formula; space group; system; functional; remark; result; lab value
SnZnO2; P3m1; -; PBEsol; -; "density 6.071 g/cm³; mean distance to the nearest neighbour 2.067 Å; lattice constant a 3.298 Å; lattice constant c 18.82 Å; mean distance from the Sn site to its 4 nearest neighbours 2.328 Å"; -
Ba3ZrTi2O9; P4/mmm; -; PBEsol; -; mean electron effective mass 0.63 m_e; -
TaV5N6; P-6m2; -; PBE; -; volume 9 Å³/atom; -
Mg2SSe; P3m1; P = 4 GPa; PBE; -; mean electron effective mass 0.24 m_e; -
Na4AsF; R-3m; -; PBEsol; -; "lattice constant a 5.000 Å; lattice constant c 16.86 Å; density 2.538 g/cm³; mean distance to the nearest neighbour 2.524 Å"; -
Pb2HfSnO6; P4/m; (001) plane strained biaxially by -2.25%; HSE06@PBE; -; calculated band gap 3.2 eV; -
ScIn2GaO6; R3; -; LDA; -; volume 11 Å³/atom; -
Si3CO8; P1; -; PBEsol; doubtful; hole mass (harmonic mean over directions) 4.654 m_e; -
FeBC; P63mc; -; PBE; -; net magnetic moment 0.9 μB/atom; -
AgMgAuSn; F-43m; at 1.5 GPa; PBEsol; -; calculated band gap 0.0 eV; -
Mg2CdZn3O6; Cm; ε_[001] = -2.25%, uniaxial; r2SCAN+D3(BJ); -; mean electron effective mass 0.25 m_e; -
lead metastannate; I4/m; -; PBE; -; formation energy -1.4 eV/atom; -
Sn4S5Se3; Cm; (100) plane strained biaxially by -1.5%; PBEsol; -; volume 24 Å³/atom; -
GaAlN2; R3m; -; r²SCAN; -; volume 11 Å³/atom; -
polar orthorhombic zirconia; -; P = 7.5 GPa; PBEsol; -; volume 11 Å³/atom; ZrO2 (Pca21) at ambient pressure: volume = 11.28 Å³/atom (diffraction)
SnSi7Ge8; Pm; +2% biaxial strain in the (100) plane; HSE06@PBE; -; calculated band gap 0.6 eV; -
HgZnSSe; R3m; -; PBE; without LO-TO splitting; highest zone-center phonon frequency 276 cm-1; -
rutile niobium dioxide; -; -; SevenNet-0 (machine-learned potential); -; volume 12 Å³/atom; NbO2 (I41/a): volume = 11.71 Å³/atom (diffraction)
In2Ga2P3Sb; Amm2; -; PBE; doubtful: it includes the strain energy of another functional's geometry; formation energy -0.2 eV/atom; -
Sr2BiTaO6; P21/c; -; LAK; doubtful: it includes the strain energy of another functional's geometry; formation energy -2.7 eV/atom; -
Sc2InAlN4; R-3m; (0001) plane strained biaxially by +1.2%; PET-OMat-S+D3(BJ) (machine-learned potential); -; volume 11 Å³/atom; -
NbTi3O8; P2/m; -; WC; doubtful; density of states within about 0.4 eV of the Fermi level 0.336 states/eV per atom; -
Nb4AsP3; C2; ε_[010] = +3%, uniaxial; r²SCAN; doubtful; density of states within about 0.2 eV of the Fermi level 0.116 states/eV per atom; -
NbWSSe3; P3m1; -; PBE+D3(BJ); -; "lattice constant a 3.312 Å; lattice constant c 12.52 Å; density 7.620 g/cm³; mean distance to the nearest neighbour 2.522 Å; shortest distance from Se to its first shell of neighbours 2.551 Å; longest distance from Se to its first shell of neighbours 2.575 Å"; -